optB86b-vdW gives Sc$_{2}$HfB$_{6}$ [P6/mmm] a DOS near E$_{F}$ (about ±0.2 eV) of 0.229 states/eV per atom.
DFT (r2SCAN) predicts that delta-WN [P-6m2] (+1.5% shear strain between [0001] and [1-100]) has a lowest optical-branch frequency at the BZ center (negative for an imaginary mode) of 452.3 1/cm.
DFT (PBEsol) predicts that NiSrGeN [P4/nmm] has a lowest optical-branch frequency at the BZ center (negative for an imaginary mode) of 94.64 1/cm, a basal-plane ρ$_{e}$-ph at 300 K of 33.02 uOhm cm, a phonon contribution to the c-axis resistivity at 300 K of 70.69 uOhm cm, an EPC constant λ of 0.316 and an electron mean free path λ (300 K) of 6.913 nm.
Experimentally, ZnAl2Se4 (I-4) has a band gap of 3.68 eV (single crystal, 10 K, direct, from A exciton series limit, E||c, excitonic reflection spectra). evGW0@PBEsol predicts that defect chalcopyrite zinc aluminum selenide has a computed minimum direct energy gap of 3.696 eV.
DFT (r2SCAN) gives NbHf$_{3}$N$_{3}$ [R3m] a DOS near E$_{F}$ (about ±0.2 eV) of 0.375 states/eV per atom.
DFT (r2SCAN) predicts that In2GaAl2P5 [I-4m2] (+1.5% shear strain between [110] and [001]) has an avg. NN distance r$_{NN}$ of 2.409 Å, a shortest Ga–neighbor distance in the first coordination shell of 2.380 Å and a distance from Ga to its farthest first-shell neighbor of 2.391 Å.
DFT (r2SCAN) gives VZrHfN$_{2}$ [R3m] (fixed HfZrNbN$_{2}$ cell) a basal-plane ρ$_{e}$-ph at 300 K of 90.34 uOhm cm, a phonon contribution to the c-axis resistivity at 300 K of 36.27 uOhm cm, an EPC constant λ of 0.833 and an electron mean free path λ (300 K) of 2.385 nm.
DFT (r2SCAN) predicts that TiWSiGe [Pmm2] has an electron-phonon resistivity at 300 K of 29.9 uOhm cm.
PET-OMAD-S (machine-learned potential) gives Zn$_{2}$Mg$_{2}$Se$_{3}$Te [Cm] a Voigt–Reuss–Hill shear modulus of 17.93 GPa, a polycrystalline Young's modulus (Hill) of 47.95 GPa, a ν (Hill average) of 0.337, a v$_{L}$ (polycrystal) of 4.075 km/s, a polycrystalline transverse sound velocity of 2.020 km/s and a Debye temperature (elastic) of 228.8 K.
DFT (PBEsol) predicts that RuIr3 [P4/mmm] (on the lattice of FeIr3) has a DOS near E$_{F}$ (about ±0.4 eV) of 0.860 states/eV per atom and a highest Gamma-point phonon wavenumber of the calculated cell of 262.2 1/cm.
hybrid DFT (HSE06) gives NaLiTiF6 [P312] (remark: doubtful: it includes the strain energy of another functional's geometry) a formation energy referenced to the P$\bar{3}$1m phases of Li$_{2}$TiF$_{6}$ and Na$_{2}$TiF$_{6}$ of 17.09 meV per atom.
DFT (LDA) gives RbCsGe$_{2}$F$_{6}$ [Pm] (fixed CsKGe$_{2}$F$_{6}$ cell) a computed band gap of 3.05 eV.
PET-MAD-S 1.6 (machine-learned potential) gives Ba$_{2}$Al$_{4}$Si$_{3}$Sn [P$\bar{4}$m2] a stiffness matrix element C44 of 34.50 GPa and a ν (Hill average) of 0.313.
DFT (PBEsol) predicts that InAsO$_{4}$ (indium arsenate) [I4$_{1}$/amd] has an atomic volume of 12.3 Å³ per atom.
DFT (r2SCAN) gives ZnRhLaGe$_{2}$ [I$\bar{4}$m2] a calculated density of 7.930 g/cm^3, an avg. NN distance r$_{NN}$ of 2.662 Å, an a of 4.207 Å, a lattice parameter c of 10.71 Å and a mean Rh-site bond distance (CN = 4) of 2.516 Å.
revTPSS predicts that Au$_{4}$Rb$_{4}$Se$_{2}$TeS [Imm2] has a computed minimum direct energy gap of 2.193 eV.
r²SCAN+D3(BJ) predicts that ZrAl$_{4}$SiO$_{10}$ [Amm2] has a relative permittivity ε$_{r}$ (electronic contribution, averaged over directions) of 3.216 and an isotropically averaged refractive index n(λ → ∞) of 1.793.
vdW-DF3-opt2 gives CdIrSr$_{2}$ [Cm] a DOS near E$_{F}$ (about ±0.2 eV) of 0.710 states/eV per atom and a ⟨v$_{F}$⟩ of 3.865 10⁵ m/s.
hybrid DFT (HSE06) predicts that BaMgPH [P3m1] has a computed minimum direct energy gap of 3.254 eV.
Experiment gives Al2GaN3 (alloy, P63mc) a band gap of 4.87 eV (film, optical transmittance and reflectance). rMGGAC predicts that Al$_{2}$GaN$_{3}$ [Immm] has a computed minimum direct energy gap of 4.411 eV.
DFT (PBEsol) gives NbYSe$_{4}$ [I4$_{1}$/a] a CBM effective mass of 1.06 mₑ.
PBE0 gives Ba4Zn2SbAsBi2 [Cm] a computed minimum direct energy gap of 1.238 eV.
AM05 gives AlLaBr$_{6}$ [Fm$\bar{3}$m] a Voigt–Reuss–Hill shear modulus of 13.37 GPa, a polycrystalline Young's modulus (Hill) of 35.23 GPa, a stiffness matrix element C11 of 79.39 GPa, a stiffness matrix element C12 of 8.48 GPa and a stiffness matrix element C44 of 5.99 GPa.
SevenNet-0 (machine-learned potential) predicts that Ba3Hf2ZrO9 [P-3m1] has an E$_{form}$ of -3.37 eV atom⁻¹.
hybrid DFT (HSE06) gives orthorhombic Ru₄SrBaP₄ [Cmmm, orthorhombic] a DOS near E$_{F}$ (about ±0.4 eV) of 0.245 states/eV per atom, a highest Gamma-point phonon wavenumber of the calculated cell of 423.8 1/cm and a formation energy referenced to the I4/mmm phases of BaRu$_{2}$P$_{2}$ and SrRu$_{2}$P$_{2}$ of 11.14 meV per atom.
SevenNet-l3i5 (machine-learned potential) gives AlZn$_{2}$La$_{3}$ [P4/mmm] an E$_{form}$ of -0.34 eV atom⁻¹.
DFT (LDA) predicts that tetragonal W₂CaBaO₈ [I4̄, tetragonal] has a formation energy referenced to the I41/a phases of BaWO$_{4}$ and CaWO$_{4}$ of 38.20 meV per atom.
DFT (r2SCAN) predicts that ZnCu$_{2}$SiS$_{2}$Se$_{2}$ [C2] has a lowest optical-branch frequency at the BZ center (negative for an imaginary mode) of 72.94 1/cm.
r²SCAN0 predicts that antiperovskite Ca3SnO [Pm-3m] (+2.25% biaxial strain in the (110) plane, other dimensions held) has a computed minimum direct energy gap of 1.230 eV, a strain energy per atom of 10.79 meV per atom and a mean biaxial stress (tension positive) of 3.279 GPa.
DFT (LDA) predicts that BaZrF$_{6}$ (barium hexafluorozirconate) [Cmme] (+3% (001) biaxial strain) (remark: doubtful: it relaxed to a cell whose proportions differ from the given one's by over 8%) has a lowest optical-branch frequency at the BZ center (negative for an imaginary mode) of -39.37 1/cm.
DFT (r2SCAN) predicts that Cu$_{2}$NaPSe$_{3}$S [Cm] has an atomic volume of 21.4 Å³ per atom.
In the lab, unstrained AlN (P63mc) shows a volume of 10.43 Å³/atom (diffraction). DFT (r2SCAN) gives rock-salt aluminum nitride (-1% (110) biaxial strain) an atomic volume of 8.1 Å³ per atom.